DFT results

r²SCAN+rVV10 gives orthorhombic FrAgNpSe₃ [Cmcm] a dNN(Ag–Se) of 2.59 Å, a dNN(Np–Se) of 2.86 Å and a dNN(Fr–Se) of 3.67 Å.
r²SCAN predicts that tetragonal Sr₂Au₃Sn₄Bi [P4̄m2] has a Sr 4d partial density of states at the Fermi level per eV per Sr atom of 0.27, an Au 5d partial density of states at the Fermi level per eV per Au atom of 0.093, a Sn 5s partial density of states at the Fermi level per eV per Sn atom of 0.052, a Sn 5p partial density of states at the Fermi level per eV per Sn atom of 0.45, a Bi 6s partial density of states at the Fermi level per eV per Bi atom of 0.11 and a Bi 6p partial density of states at the Fermi level per eV per Bi atom of 0.24.
r²SCAN gives BaMgRhGa2 [P4/mmm] a Ga quadrupolar coupling magnitude of 74.8 MHz and a position of the highest-frequency peak in the gallium NQR spectrum of 38.3 MHz.
r²SCAN+rVV10 gives rhombohedral Rb₄PbBr₆ [R3̄c] a volume of 37.4 Å^3/atom. As measured, Rb4PbBr6 (R-3c) has a volume of 38.41 Å³/atom (diffraction).
HSE06 predicts that orthorhombic LiMnSnS₄ [Imma] has a calculated band-gap energy of 1.00 eV.
r²SCAN predicts that VW2Mn5B2 [P4/mbm] has a main component Vzz of the EFG tensor at V of -3.06 ×10²¹ V/m², a quadrupole asymmetry parameter for vanadium of 0.00, a V quadrupolar coupling magnitude of 3.85 MHz, a position of the highest-frequency peak in the vanadium NQR spectrum of 0.824 MHz, a main component Vzz of the EFG tensor at W of -12.3 ×10²¹ V/m² and a quadrupole asymmetry parameter for tungsten of 0.88.
r²SCAN+rVV10 gives hexagonal Sr₅P₃F [P6₃/mcm] a ∂Eg/∂p of -28.1 meV/GPa, a calculated band-gap deformation potential dE_g/d ln V of 1.34 eV, a calculated volume deformation potential of the minimum direct band gap of 1.34 eV and a bulk modulus of 47.9 GPa.
r²SCAN predicts that K2CaPu3O12 [C2/m] has a conduction-band effective mass of 6.20 m₀.